Calculated properties

monoclinic dysprosium oxide by r²SCAN+rVV10 → average volume per atom 13.5 Å^3/atom [lab value: Dy2O3 (Ia-3): volume 15.01 Å³/atom (diffraction)]
(SF3)(BF4) (trifluorosulfonium tetrafluoroborate) (P-4) by HSE06+D3 → average volume per atom 15.7 Å^3/atom [lab value: (SF3)(BF4) (Pnma): volume 13.77 Å³/atom (diffraction)]
Ba3La2Ge2Se4 (R-3m) by GGA-PBEsol → average volume per atom 30.0 Å^3/atom
NaMo2O4 (sodium molybdenum oxide) (P-1) by HSE → average volume per atom 12.2 Å^3/atom
ZnGeTeO6 (P312) by r²SCAN → average volume per atom 10.8 Å^3/atom
Ta8O (tantalum oxide) (I4/mmm) by r²SCAN → average volume per atom 16.8 Å^3/atom
ScFeC2 (scandium iron carbide) (P4/nmm) by r²SCAN → average volume per atom 10.4 Å^3/atom
La2CuSi3 (lanthanum copper silicide) (P-6m2) by r²SCAN → average volume per atom 21.5 Å^3/atom
CdCl2O8 (P-3m1) by optB86b-vdW → average volume per atom 14.7 Å^3/atom
Sn4Ge4SeS7 (P21) by rev-vdW-DF2 → average volume per atom 23.1 Å^3/atom
AlCuGeSiAs4 (I-4) by HSE → average volume per atom 21.7 Å^3/atom
Rb2PdTeS (Imm2) by rev-vdW-DF2 → average volume per atom 30.5 Å^3/atom
Ga3Al5O12 (R3) by HSE → average volume per atom 8.9 Å^3/atom
MgZnO2 (magnesium zinc oxide) (Pna21) by HSE → average volume per atom 11.9 Å^3/atom
Cu3ScGa2O6 (copper scandium gallium oxide) (C2/m) by r²SCAN+U → average volume per atom 11.5 Å^3/atom
Sr-Al compound SrAl4 (I4/mmm) by r²SCAN → average volume per atom 22.2 Å^3/atom
2H-tungsten diselenide (P63/mmc) by r²SCAN+D4 → average volume per atom 20.8 Å^3/atom [lab value: volume 20.26 Å³/atom (diffraction)]
antifluorite magnesium plumbide by r²SCAN → average volume per atom 26.4 Å^3/atom [lab value: volume 26.38 Å³/atom (293 K, diffraction)]
Cu2Zn3As3O12 (C2/c) by r²SCAN+U → average volume per atom 12.0 Å^3/atom
OF7P (P21) by r²SCAN+rVV10 → average volume per atom 13.2 Å^3/atom
Hf4Cr3Ag2Si3O24 (P1) by r²SCAN → average volume per atom 15.5 Å^3/atom
Ba4Bi3HgO12 (barium bismuth mercury oxide) (I41/a) by r²SCAN+rVV10 → average volume per atom 15.9 Å^3/atom
Cu3GaS4 (P2221) by r²SCAN → average volume per atom 17.9 Å^3/atom
Zr5Si3O (P63/mcm) by r²SCAN → average volume per atom 16.8 Å^3/atom
TcMoLaSrO6 (Pc) by r²SCAN+U → average volume per atom 12.9 Å^3/atom
BaSrHgGe (barium strontium mercury germanide) (Imma) by r²SCAN → average volume per atom 33.3 Å^3/atom
CaSn2S2 (calcium tin sulfide) (P-3m1) by r²SCAN+rVV10 → average volume per atom 29.5 Å^3/atom
In4ON3 (I-42m) by r²SCAN+rVV10 → average volume per atom 15.8 Å^3/atom
CrSiS3 (P-31m) by r²SCAN+rVV10 → average volume per atom 19.2 Å^3/atom
Ba3Nb2O7 (I4/mmm) by r²SCAN → average volume per atom 15.1 Å^3/atom
AlSbAs2 (Pnma) by r²SCAN+rVV10 → average volume per atom 25.0 Å^3/atom
Mg4MnO5 (magnesium manganese oxide) (R-3m) by r²SCAN+U → average volume per atom 9.6 Å^3/atom